With r2SCAN+rVV10, we obtain for Mg2SnS2Cl4 in #164 a computed Kane energy EP of the lowest direct interband transition of 0.00 eV. With linear response in PBEsol, we obtain for rocksalt scandium monoselenide in #225 an electron-phonon coupling parameter λel-ph of 0.92. Calculations on InGeSiP in #31 with r2SCAN+rVV10 yield an elastic modulus of 116 GPa. With r²SCAN, we obtain for Au10Ga2Al33N35 in #156 a decomposition energy (negative if stable) of 27 meV/atom. With r2SCAN+rVV10, we obtain for K4Tl8La4SeS11 in Pm a V/N of 31.0 A^3/atom. Calculations on Mg2ZnAs2 in #43 with r2SCAN+rVV10 yield a V/N of 20.9 A^3/atom. With an optimally tuned hybrid (PBE-based, with a spin-orbit correction), we obtain for monoclinic GaAlO3 an excess of the minimum direct energy gap over Eg as predicted by the optimally tuned hybrid of 0.05 eV. With Boltzmann equation in PET-MAD, on a structure that the potential relaxed and DFT didn't, we obtain for LaAsS in #62 (temperature: 300) a direction-averaged lattice thermal conductivity at 300 K from the phonon BTE with a machine-learning interatomic potential of 3.66 W/(m K), a lattice thermal conductivity along the most conductive direction at 300 K from the Boltzmann transport equation with a machine-learned potential of 4.58 W/(m K), a lattice thermal conductivity along the least conductive direction at 300 K (BTE, machine-learned potential) of 2.35 W/(m K), a ratio of κL along the most conductive direction to that along the least conductive at 300 K (Boltzmann transport, ML interatomic potential) of 1.95, an average isotopically pure lattice thermal conductivity at 300 K (BTE, machine-learning potential) of 3.69 W/(m K) and an average phonon broadening relative to mode frequency at 300 K from the BTE with a machine-learning force field of 1.01 %. With r²SCAN, we obtain for Ru4ZnSi3 in P4/nbm (no spin) a crystal density of 9.16 g/cm3, an E_coh of 5.63 eV atom⁻¹ and a N(EF) of 0.328 per eV per atom. Calculations on a (011) slab of BaIr2Si2 in #14 with r²SCAN yield an E_vac − EF of 2.60 eV. With r2SCAN+rVV10, we obtain for a (100) slab of Nb5SiSb2 in #140 a surface formation energy of 1.83 J m-2. Calculations on a (100) slab of Ba3IrO6 in #12 with r²SCAN yield a surface formation energy of 0.84 J m-2. With r²SCAN, we obtain for MgAl2S4 (magnesium thioaluminate) in #74 a computed E_gap of 3.64 eV. Experiment gives MgAl2S4 (Pnma) a band gap of 4.33 eV (single crystal, 13 K, optical absorption). With HSE06+D3, we obtain for AgMg2AlS4 in #31 a formation energy of -1.25 eV atom⁻¹. With r²SCAN, we obtain for TlScO3 in #161 (carriers: electrons, per-atom: 0.02) a r2SCAN superconducting transition temperature at a doping of 0.02 electrons per atom of 0.0 K, an anisotropic Tc at a doping of 0.02 electrons per atom (r2SCAN) of 0.0 K, a λ (r2SCAN, electron doping of 0.02 e/atom) of 0.25 and a r2SCAN logarithmically averaged phonon energy ħω_log with 0.02 added electrons per atom of 34.6 meV. Calculations on Sc17Ti18N36 in #119 (wavelength: 633, thickness: 10) with GGA-PBEsol yield a color coordinate a* of 5, a colour coordinate b* of -6, a CIELAB chroma of 8, an integrated solar absorptance A_sol of an optically flat surface of 51 %, a visible light transmission (VLT) at 10 nm film thickness of 63 % and a spectral width of the hyperbolic region of 0.00 eV. Calculations on Cu4Ti11S24 in #148 with HSE yield a computed E_gap of 0.57 eV. Calculations on Fe3NiPbSb12 in #148 with r²SCAN yield a formation energy of 0.02 eV atom⁻¹. With r²SCAN, we obtain for VPd2 in #71 a modulus of rigidity of 78 GPa and an elastic modulus of 203 GPa. Calculations on ScHfTe3 in #44 with r²SCAN yield a net magnetization of 0.00 μ_B/atom. With r²SCAN, we obtain for a (01-12) slab of Sc5Ti3N8 in #166 a surface formation energy of 1.42 J m-2. With Boltzmann equation in PET-MAD, on a structure that the potential relaxed and DFT didn't, we obtain for Mg6As3P in #164 (temperature: 300) a direction-averaged lattice thermal conductivity at 300 K from the phonon BTE with a machine-learning interatomic potential of 1.72 W/(m K), a lattice thermal conductivity along the most conductive direction at 300 K from the Boltzmann transport equation with a machine-learned potential of 1.78 W/(m K), a lattice thermal conductivity along the least conductive direction at 300 K (BTE, machine-learned potential) of 1.69 W/(m K), a ratio of κL along the most conductive direction to that along the least conductive at 300 K (Boltzmann transport, ML interatomic potential) of 1.05, an average isotopically pure lattice thermal conductivity at 300 K (BTE, machine-learning potential) of 1.74 W/(m K) and an average phonon broadening relative to mode frequency at 300 K from the BTE with a machine-learning force field of 4.47 %. Calculations on CuAlTe2 in I-42d (carriers: holes) with a model fitted to full electron-phonon transport (PBEsol, on bands fitted to HSE06's, with spin-orbit coupling) yield a peak directionally averaged thermoelectric power factor for holes, predicted by a model fit to full matrix elements of 20 μW/(cm K²). Calculations on ZnTiMoO6 in #146 with r2SCANh yield a computed minimum direct band gap of 3.92 eV, a computed energy gap including spin-orbit interaction of 3.91 eV, a crystal density of 5.00 g/cm3 and a decomposition energy (negative if stable) of 83 meV/atom.